Calculated properties

cordylite (BaC4Ce2FNaO12) was studied in r2SCAN+U, where its atomic volume equals 12.3 Å³ per atom.
Within r2SCAN, Sr2MgGe2O7 (space group P-421m) is found to have an atomic volume of 14.8 Å³ per atom.
Within r2SCAN, GdUTe4 (space group Imm2) is found to have an atomic volume of 31.6 Å³ per atom.
Within optB86b-vdW, CaAg (space group Cmcm) is found to have an atomic volume of 26.0 Å³ per atom. In experiments on it, the volume is 27.05 Å³/atom (diffraction).
Within r2SCAN+rVV10, Ba2GeTe2Se2 (space group P21/m) is found to have an atomic volume of 33.8 Å³ per atom. Experimentally, it has a volume of 33.13 Å³/atom (diffraction).
Within r2SCAN+rVV10, Cs2Sb3Te6 (space group C2/m) is found to have an atomic volume of 40.3 Å³ per atom.
Within r2SCAN, Mg3Ta2O8 (space group I41/a) is found to have an atomic volume of 11.3 Å³ per atom.
Within r2SCAN, Ag4Au3 (space group Immm) is found to have an atomic volume of 17.4 Å³ per atom.
Within r2SCAN, CdLaPt (space group Cmcm) is found to have an atomic volume of 24.6 Å³ per atom.
Within r2SCAN+rVV10, GeKSe3Tl (space group C2/m) is found to have an atomic volume of 30.0 Å³ per atom.
CeNiTl (space group P-62m) was studied in r2SCAN, where its atomic volume equals 21.8 Å³ per atom.
beta-NaFeO2-type lithium gallium diselenide was studied in r2SCAN+rVV10, where its atomic volume equals 23.1 Å³ per atom. When it is measured, the volume is 22.98 Å³/atom (diffraction).
Hg3O7Ti2 (space group Cmc21) was studied in r2SCAN+rVV10, where its atomic volume equals 12.1 Å³ per atom.
Co4Fe3Si (space group I4/mmm) was studied in r2SCAN, where its atomic volume equals 11.2 Å³ per atom.
La2Mn2O3Se2 (space group I4/mmm) was studied in r2SCAN, where its atomic volume equals 18.0 Å³ per atom.
CHf4N (space group I41md) was studied in r2SCAN+rVV10, where its atomic volume equals 15.7 Å³ per atom.
Ge4Sc3 (space group Cmcm) was studied in r2SCAN, where its atomic volume equals 19.0 Å³ per atom.
ThOs2SiC (space group Cmcm) was studied in r2SCAN, where its atomic volume equals 15.9 Å³ per atom.
C3InZr4 (space group P63/mmc) was studied in r2SCAN, where its atomic volume equals 15.8 Å³ per atom.
Within r2SCAN, Mg3O6W (space group R-3) is found to have an atomic volume of 10.9 Å³ per atom.
Within r2SCAN, dicalcium manganate (Ca2MnO4) (space group I4/mmm) is found to have an atomic volume of 11.5 Å³ per atom.
Within r2SCAN+U, Li4O16Ti5V3 (space group P2/m) is found to have an atomic volume of 10.5 Å³ per atom.
Within r2SCAN+rVV10, Ba3SiBr2 (space group Immm) is found to have an atomic volume of 38.4 Å³ per atom.
Cu2GeSe3TeZn (space group Cm) was studied in r2SCAN, where its atomic volume equals 23.1 Å³ per atom.
SmMg2H7 (space group P41212) was studied in HSE06+D3, where its atomic volume equals 8.5 Å³ per atom.
La2PbO (space group R-3m) was studied in HSE06, where its atomic volume equals 24.9 Å³ per atom.
Within PBE0, Rh2O3 (space group R-3c) is found to have an atomic volume of 10.4 Å³ per atom.
CaGe2O3 (space group Pnma) was studied in r2SCAN+rVV10, where its atomic volume equals 16.0 Å³ per atom.
Within r2SCAN+U, Cr3MnO16V4 (space group P2/m) is found to have an atomic volume of 11.6 Å³ per atom.
CTaV (space group P3m1) was studied in r2SCAN+rVV10, where its atomic volume equals 12.3 Å³ per atom.
Nd3Ni2Sn7 (space group Cmmm) was studied in r2SCAN, where its atomic volume equals 24.0 Å³ per atom.
AsMgPt5 (space group P4/mmm) was studied in r2SCAN, where its atomic volume equals 15.8 Å³ per atom.